DFT results

At the r²SCAN level, WRhPtPd in P4mm shows a volume of 14.9 Å³/atom.

According to r²SCAN, WCo7 in Fm-3m (+2% biaxial strain in the (001) plane) has a density of states within about 0.2 eV of the Fermi level of 0.886 states/eV per atom, a spin polarisation near the Fermi level of -41.87 %, a largest spin moment on one atom of 2.121 μB, an orbital moment of the most magnetic element of 0.061 μB, an energy relative to the unstrained cell of 4.142 meV/atom and a mean in-plane stress, positive in tension of 2.861 GPa.

At the PBEsol level, LuPd3B in Pm-3m, cubic shows a volume of 15.1 Å³/atom. In the lab, it shows a volume of 13.68 Å³/atom (diffraction).

At the HSE06 level, BaNiPdP4 in I-4m2, tetragonal shows a density of states within about 0.2 eV of the Fermi level of 0.251 states/eV per atom.

According to PBEsol, Mg7Li in P-6m2, hexagonal has a density of states within about 0.2 eV of the Fermi level of 0.381 states/eV per atom.

According to r²SCAN, Bi2Ge3O9 in P63/m (+1.5% biaxial strain in the (0001) plane, other dimensions held) has a mean distance to the nearest neighbour of 1.805 Å, a shortest distance from Ge to its first shell of neighbours of 1.741 Å and a longest distance from Ge to its first shell of neighbours of 1.781 Å.

According to SCAN, BGO in I4/mmm, tetragonal has a median energy of the optical transitions of 6.695 eV.

At the PBEsol level, TaNb5C6 in R32, rhombohedral ((0001) plane strained biaxially by -1.5%) shows a volume of 12.6 Å³/atom.

According to PET-OMat-S+D3(BJ) (machine-learned potential), Cu2GaAsSe4 in I-4 has an elastic constant C11 of 72.40 GPa, an elastic constant C12 of 60.14 GPa, an elastic constant C13 of 58.93 GPa, an elastic constant C33 of 81.15 GPa and an elastic constant C44 of -33.47 GPa.

At the PBEsol level, RhPd3 in Cmmm, orthorhombic shows a bulk modulus of 226 GPa.

According to r²SCAN-L, La3IrNi2Pb3 in P-62m, hexagonal ((0001) plane strained biaxially by -0.75%) has a density of states within about 0.2 eV of the Fermi level of 0.489 states/eV per atom.

According to r²SCAN, CoNiSi2 in Pmc21, orthorhombic (+1% biaxial strain parallel to (001), zero out-of-plane strain) has a density of states within about 0.2 eV of the Fermi level of 0.317 states/eV per atom, an energy relative to the unstrained cell of 2.868 meV/atom and a mean in-plane stress, positive in tension of 3.937 GPa.

According to MS0, ordered GeS0.8Se1.2 in P3m1, trigonal (remark: doubtful: it includes the strain energy of another functional's geometry) has a formation energy of -0.12 eV/atom.

At the LDA level, Ga2TeSe4 in I4/m, tetragonal shows a hole mass (harmonic mean over directions) of 0.973 m_e.

At the optB88-vdW level, CsRbAgBi in Ama2, orthorhombic shows a theoretical band gap of 0.76 eV.

According to LDA, In7As4Sb3 in R3, rhombohedral has a volume of 30.3 Å³/atom.

According to r²SCAN, lanthanum lutetium oxide in P2/c, monoclinic (remark: doubtful) has a hole mass (harmonic mean over directions) of 2.180 m_e.

At the vdW-DF2 level, ordered SnSe1.25S0.75 in Pm, monoclinic shows a formation energy of -0.30 eV/atom.

At the PBEsol level, Cs2InSb in P21/m, monoclinic (under uniaxial strain of +1% in the [010] direction) shows a volume of 47.3 Å³/atom.

At the mBEEF level, V4Pd in Fmmm (at 12 GPa) shows a density of states within about 0.2 eV of the Fermi level of 1.153 states/eV per atom.

According to r²SCANh, TlGaO2 in Ima2, orthorhombic has a theoretical band gap of 3.38 eV.

According to HLE16, RhSeSO8 in Cm has a largest spin moment on one atom of 0.549 μB.

At the PBEsol level, RuBi2AlO6 in R-3 shows a magnetic moment of 0.10 μB/atom.

At the RPA@r²SCAN level, TiFePb2O6 in Fm-3m, cubic shows a formation energy of -1.84 eV/atom.